DFT results

formula, symmetry, system, theory, remark, result, experimental value
K2SrCd2S4, C2/m, -, r²SCAN, -, mean electronic dielectric constant ε∞ 4.085; polarization-averaged long-wavelength refractive index 2.021, -
SrAlF6, Fm-3m, on the lattice of CaAlF6, GGA-PBEsol, -, "near-Fermi-level density of states (DOS, window half-width ≈ 0.2 eV) 1.464 states/eV per atom", -
BaMg2P2, I4/mmm, -, r²SCAN, -, "minimum optical phonon frequency ω_min at the Γ point (imaginary modes negative) 56.08 cm-1; average lattice thermal conductivity at 300 K 4.057 W/m·K; κph(300 K) perpendicular to the c axis 5.170 W/m·K; lattice thermal conductivity parallel to c (300 K) 1.830 W/m·K; mean phonon thermal conductivity κph at 300 K, excluding phonon-isotope scattering 4.164 W/m·K", -
rhombohedral BaTiO3, R3m, at 16 GPa, PET-OMAD-S (machine-learned potential), without LO-TO splitting, highest-frequency Γ mode without LO–TO splitting 517 cm-1, "BaTiO3 (R3m) at ambient pressure: highest zone-centre phonon = 522 cm⁻¹ (single crystal, Raman scattering)"
BaCu2O2, I41/amd, at 9 GPa, WC, -, volume per atom 14.6 Å3/atom, BaCu2O2 (I41/amd) at ambient pressure: volume = 16.48 Å³/atom (diffraction)
Cd5S3SeTe, R3m, -, MACE-MPA-0 (machine-learned potential), -, volume per atom 29.0 Å3/atom, -
Al2PtFe, P4/mmm, -, EAM (force field), -, volume per atom 14.0 Å3/atom, -
AlCu, Pm-3m, -, PET-OMat-S (machine-learned potential), -, volume per atom 13.2 Å3/atom, AlCu (C2/m): volume = 14.03 Å³/atom (diffraction)
Y2SeS, R3m, -, GGA-PBEsol, -, "near-Fermi-level density of states (DOS, window half-width ≈ 0.2 eV) 0.172 states/eV per atom", -
ZrYP2, R-3m, -, LDA (VWN), -, "near-Fermi-level density of states (DOS, window half-width ≈ 0.2 eV) 0.399 states/eV per atom; average Fermi velocity 6.109 10⁵ m/s", -
MgRu2Al3, P4/mmm, -, r²SCAN, -, "near-Fermi-level density of states (DOS, window half-width ≈ 0.2 eV) 0.213 states/eV per atom", -
Bi2Al5AsSe3, Pmm2, -, SevenNet-l3i5 (machine-learned potential), -, isotropic shear modulus μ (Hill approximation) 11.32 GPa; Young's modulus (Voigt–Reuss–Hill average) 29.93 GPa; highest Γ-point phonon frequency of the simulation cell 389.7 cm-1; ΔH_mix relative to Al5As3Se3 (Pmm2) and Al5Bi3Se3 (Pmm2) 37.41 meV atom⁻¹; ν (Hill average) 0.322; aggregate compressional wave velocity VP 3.143 km s⁻¹, -